First-principles data

Within optB88-vdW, AgAlCuPt (space group Pmmm) (+1% uniaxial strain along [010], other dimensions held) is found to have a density of states within about 0.2 eV of the Fermi level of 0.372 states/eV per atom, a mean Fermi velocity of 7.336 10⁵ m/s, an energy relative to the unstrained cell of 0.950 meV/atom and a uniaxial stress, positive in tension of 1.929 GPa. Within LDA (VWN), CrN3VW (space group P3m1) (on the lattice of TaWCrN3) is found to have a calculated band gap of 0.0 eV. PbSnTe2 (space group P4/mmm) was studied in DFT (PBE), where its shear modulus (Hill average) equals 26.14 GPa, its Young's modulus (Hill average) equals 64.32 GPa, its elastic constant C11 equals 73.11 GPa, its elastic constant C12 equals 42.18 GPa, its elastic constant C13 equals 4.05 GPa and its elastic constant C33 equals 111.4 GPa. AlN7Ti6 (space group C2/m) was studied in DFT (PBE), where its density equals 5.175 g/cm³, its mean distance to the nearest neighbour equals 2.069 Å, its lattice constant a equals 9.470 Å, its lattice constant b equals 4.213 Å, its lattice constant c equals 6.699 Å and its β of the conventional cell equals 98.14 °. Within MACE-MPA-0 (machine-learned potential), Al2GaN4Y (space group P3m1) is found to have a volume of 13 Å³/atom. Within DFT (PBEsol), rutile (titania) (-1% biaxial strain in the (001) plane) is found to have a lattice constant a of 4.552 Å, a lattice constant c of 2.967 Å, a density of 4.314 g/cm³, a mean distance to the nearest neighbour of 1.947 Å, a shortest distance from O to its first shell of neighbours of 1.947 Å and a longest distance from O to its first shell of neighbours of 1.957 Å. In the lab, unstrained TiO2 (rutile, P42/mnm) shows a = 4.594 Å and a density of 4.24 g/cm³. Mg3GeO4 (space group Cm) was studied in PBE0@PBE, where its calculated band gap equals 3.6 eV. Mg2SnCdSe4 (space group P4/mmm) was studied in DFT (PBE) (remark: doubtful: it includes the strain energy of another functional's geometry), where its formation energy equals -0.8 eV/atom. Within DFT (r2SCAN), AgB2Mg (space group P-6m2) (at 6 GPa) is found to have a volume of 12 Å³/atom. Within DFT (PBEsol), Heusler Co2GeMo (remark: without LO-TO splitting) is found to have a highest zone-center phonon frequency of 201 cm-1. Within DFT (PBE), LuYTi2O6 (space group P4/mmm) is found to have a density of 6.492 g/cm³, a mean distance to the nearest neighbour of 2.094 Å, a lattice constant a of 3.877 Å, a lattice constant c of 7.754 Å and a mean distance from the Ti site to its 6 nearest neighbours of 1.939 Å. Cr3Si-type AlMo3 was studied in DFT (PBEsol), where its density of states within about 0.2 eV of the Fermi level equals 0.445 states/eV per atom. Ge3HfO8 (space group P2/m) was studied in DFT (PBEsol), where its lowest optical phonon at the zone centre (negative if imaginary) equals 111.0 cm⁻¹, its mean electronic relative permittivity equals 4.623 and its long-wavelength refractive index (mean over directions) equals 2.150. GeSi3O8 (space group Cmmm) was studied in SevenNet-l3i5 (machine-learned potential), where its energy relative to the Immm order equals -2.229 meV/atom. TiW (space group Cmmm) (+3.6% shear strain between [010] and [100]) was studied in DFT (PBE), where its density of states within about 0.2 eV of the Fermi level equals 1.407 states/eV per atom, its mean Fermi velocity equals 3.961 10⁵ m/s, its energy relative to the unstrained cell equals 5.140 meV/atom and its shear stress equals 2.776 GPa. Within DFT (PBEsol), ordered Mg0.625Cd0.375S (space group P-4) (+1% uniaxial strain along [100]) is found to have a lattice constant c of 11.40 Å, a density of 3.178 g/cm³, a mean distance to the nearest neighbour of 2.460 Å, a shortest distance from S to its first shell of neighbours of 2.442 Å, a longest distance from S to its first shell of neighbours of 2.529 Å and a mean transverse strain of -0.419 %.